Simulation summary

- TiO$_{2}$ (titanium oxide) in Pnma: r2SCAN a 5.940 Å, b 3.741 Å, c 9.021 Å, ρ$_{calc}$ 2.647 g cm⁻³, mean nearest-neighbour (NN) spacing 1.831 Å, minimum distance between any two atoms 1.776 Å [experimental value: TiO2 (phase not stated): density = 4.25 g/cm³ (theoretical density)]
- FeB-type MnB: PBE mean atomic volume 8 Å³ per atom [experimental value: volume = 8.59 Å³/atom (300 K, diffraction)]
- α-cristobalite GeO$_{2}$ in P4$_{1}$2$_{1}$2, (0 0 1) surface, 18.0 Å thick layer: HSE06@PBE E$_{vac}$ − E$_{CBM}$ 5.3 eV
- ordered Mg$_{0.2}$Zn$_{0.8}$O in Cm, neutral Zn vacancy (site 1 of 4), simulation box of 30 atoms: PBEsol average outward movement of the atoms coordinating the defect site 0.202 Å, maximum displacement of a host atom from its unrelaxed position 0.208 Å